Calculated properties

With GGA-PBE, we obtain for Sc2AlGaO6 (space group R3) an atomic volume of 10.7 Å^3/atom. Calculations on indium metal (space group #194) with GGA-PBEsol yield an atomic volume of 25.6 Å^3/atom. Experiment gives In (I4/mmm) a volume of 26.14 Å³/atom (diffraction). With PET-OMat-S (machine-learned potential), we obtain for ZrGeSi (space group #43) an atomic volume of 17.6 Å^3/atom. Calculations on NiCu2Al (space group #166) with GGA-PBEsol yield an atomic volume of 11.9 Å^3/atom. With GGA-PBE, we obtain for CoNiAl2 (space group #123) an atomic volume of 11.9 Å^3/atom. With MEAM (force field), we obtain for hexagonal close-packed elemental manganese an atomic volume of 12.5 Å^3/atom. As measured, Mn (I-43m) has a volume of 12.20 Å³/atom (diffraction). Calculations on ScVAs2Br2 (space group #6) with PBE+D3(BJ) yield an atomic volume of 22.8 Å^3/atom. With GGA-PBEsol, we obtain for AsNbO4 (space group #33) an atomic volume of 13.1 Å^3/atom. Calculations on Fe6Co5Ni (space group #65) with GGA-PBEsol yield an atomic volume of 11.0 Å^3/atom. Calculations on α-quartz germanium oxide (space group #154) with r²SCAN yield an atomic volume of 13.6 Å^3/atom. Measurements on GeO2 (P3221) find a volume of 13.53 Å³/atom (diffraction). With PET-MAD-S 1.6 (machine-learned potential), we obtain for CdZn4S3Te2 (space group R3m) an atomic volume of 24.2 Å^3/atom. With PET-OMat-S (machine-learned potential), we obtain for NiTeSe (space group #156) an atomic volume of 20.4 Å^3/atom. With PET-OMat-S+D3(BJ) (machine-learned potential), we obtain for platinum(IV) fluoride (space group #43) an atomic volume of 13.0 Å^3/atom. In the lab, it shows a volume of 12.71 Å³/atom (293 K, diffraction). With r²SCAN, we obtain for TiNbVN3 (space group #5) an atomic volume of 9.7 Å^3/atom. Calculations on TlAlBr4 (space group #12) with rev-vdW-DF2 yield an atomic volume of 29.7 Å^3/atom. Calculations on MoTa2VO8 (space group Cm) with SevenNet-0 (machine-learned potential) yield an atomic volume of 13.9 Å^3/atom. Calculations on ordered Hf0.5Ti0.5O2 (space group #7) with GGA-PBE yield an atomic volume of 11.1 Å^3/atom. Calculations on ordered PbS0.5Se0.5 (space group #166) with optB88-vdW yield an atomic volume of 28.2 Å^3/atom. Calculations on CoAl2 (space group #139) with GGA-PBEsol yield an atomic volume of 12.6 Å^3/atom. Calculations on ScTaFe2 (space group #225) with GGA-PBEsol yield an atomic volume of 13.9 Å^3/atom. Calculations on GaAlNAs (space group #17) with PET-OMAD-S (machine-learned potential) yield an atomic volume of 16.1 Å^3/atom. Calculations on Cs4Ba3Na5 (space group #38) with LDA yield an atomic volume of 55.7 Å^3/atom. With Tersoff (force field), we obtain for low cristobalite (silicon(IV) oxide) an atomic volume of 15.3 Å^3/atom. When it is measured, the volume is 14.40 Å³/atom (338 K, diffraction). Calculations on Si3CGe2 (space group #119) with PET-OMat-S (machine-learned potential) yield an atomic volume of 17.4 Å^3/atom. With r²SCAN, we obtain for rock-salt yttrium monoselenide an atomic volume of 23.8 Å^3/atom. Experiment gives YSe (Fm-3m) a volume of 23.76 Å³/atom (diffraction). Calculations on ZrNbN2 (space group #187) with GGA-PBEsol yield an atomic volume of 11.1 Å^3/atom. With GGA-PBE, we obtain for KHgSb (space group #194) an atomic volume of 36.9 Å^3/atom. With GGA-PBE, we obtain for ordered K0.5Rb0.5Au (space group #225) an atomic volume of 34.8 Å^3/atom. With PET-MAD-S 1.6+D3(BJ) (machine-learned potential), we obtain for Li3LaCS (space group P3m1) an atomic volume of 14.5 Å^3/atom. With MACE-MPA-0+D3(BJ) (machine-learned potential), we obtain for In3NPAs (space group Cm) an atomic volume of 22.4 Å^3/atom. With MACE-MPA-0+D3(BJ) (machine-learned potential), we obtain for La4SeSO12 (space group #5) an atomic volume of 14.0 Å^3/atom. With MACE-MPA-0 (machine-learned potential), we obtain for ScLa2FeO6 (space group #148) (remark: not the ground state) an atomic volume of 13.0 Å^3/atom.